r2SCAN run on Co2Fe0.25Ti0.75Ga (Fm-3m), random substitutional alloy finished: volume per atom = 12 Å3/atom
r²SCAN+rVV10 run on N3 Y4 (R-3m) finished: volume per atom = 17 Å3/atom
r2SCAN run on BaZr0.381Sn0.619O3 (Pm-3m), random substitutional alloy finished: volume per atom = 14 Å3/atom
r2SCAN run on ZrFe0.25Co0.75Si (Pnma), random substitutional alloy finished: volume per atom = 15 Å3/atom
r2SCAN run on Zr2.5La2.5Si4 (P41212), random alloy finished: volume per atom = 23 Å3/atom
r2SCAN run on T-La2CuO4 (I4/mmm) finished: volume per atom = 13 Å3/atom [lab value: La2CuO4 (Cmce): volume 13.63 Å³/atom (diffraction)]
r2SCAN run on Nb1 O4 Ti1 (Cm) finished: volume per atom = 11 Å3/atom
r2SCAN run on Cu2MgSiSe2S2 (Pmn21), random alloy finished: volume per atom = 20 Å3/atom